According to HSE06, monoclinic ZnIn2GeN4 [Pc] has a calculated band gap of 1.63 eV. At the HSE06 level, SrCa(O2)(OH)2 [P2/m] shows a calculated band gap of 4.80 eV. According to r²SCAN+rVV10, rhombohedral NaSc6RuI12 [R-3] has a calculated band gap of 0.74 eV. In experiments on Sr2CaMoO6 (P21/c), the optical gap is 2.7 eV (at room temperature, from the onset of optical absorption). At the DD-r²SCANH with spin-orbit coupling level, double perovskite Sr2CaMoO6 shows a calculated band gap of 4.64 eV. At the r²SCANh level, orthorhombic Sc2Zr3Ir3Cu2Sn2Sb3 [Imm2] shows a calculated band gap of 1.02 eV. At the HSE06 level, orthorhombic KY2CuS4 [Cmcm] shows a calculated band gap of 1.94 eV. At the r²SCANh level, monoclinic Hf11MoN16 [P2] shows a calculated band gap of 0.94 eV. At the HSE06 level, scheelite-type LuAsO4 shows a calculated band gap of 5.87 eV. According to HSEsol, trigonal Ga2ZrSe4 [P3m1] has a calculated band gap of 0.80 eV. According to DD-RSH-CAM with spin-orbit coupling, monoclinic Bi4O5F2 [P21] has a calculated band gap of 4.79 eV. According to r²SCAN, tetragonal BeGa2SiN4 [I-42m] has a calculated band gap of 3.98 eV. According to HSE06, cubic NaMg6GaS8 [Fm-3m] has a calculated band gap of 2.65 eV. According to HSE06, tetragonal La4Bi2MgO4 [I4/mmm] has a calculated band gap of 0.59 eV. According to r²SCAN+U+rVV10, monoclinic Na2Fe3O6 [C2/m] has a calculated band gap of 0.57 eV. At the DD-r²SCANH with spin-orbit coupling level, rhombohedral Y6WO12 [R-3] shows a calculated band gap of 5.37 eV. According to r²SCAN+rVV10, triclinic Ge9Se16F4 [P1] has a calculated band gap of 1.91 eV. At the HSE06+D3 level, PtRuP8F24 [P-42m] shows a calculated band gap of 3.09 eV. At the HSE06 level, tetragonal MgBeS2 [I-42d] shows a calculated band gap of 4.16 eV. At the r²SCAN level, trigonal Sc2HfN3 [P-3m1] shows a calculated band gap of 0.00 eV. According to r²SCAN, tetragonal La2TbAu2As4 [P4/nmm] (remark: 4f levels left out) has a calculated band gap of 0.00 eV. At the HSE06 level, Ge [P43212] shows a calculated band gap of 0.95 eV. At the r²SCAN level, hexagonal Zr2FeAl3 [P63/mmc] shows a calculated band gap of 0.00 eV. At the HSE06 level, orthorhombic Sb(BF4)F4 [Cmcm] shows a calculated band gap of 7.03 eV. According to HSE06, tetragonal MgCr2Pt9 [P4/mmm] has a calculated band gap of 0.00 eV.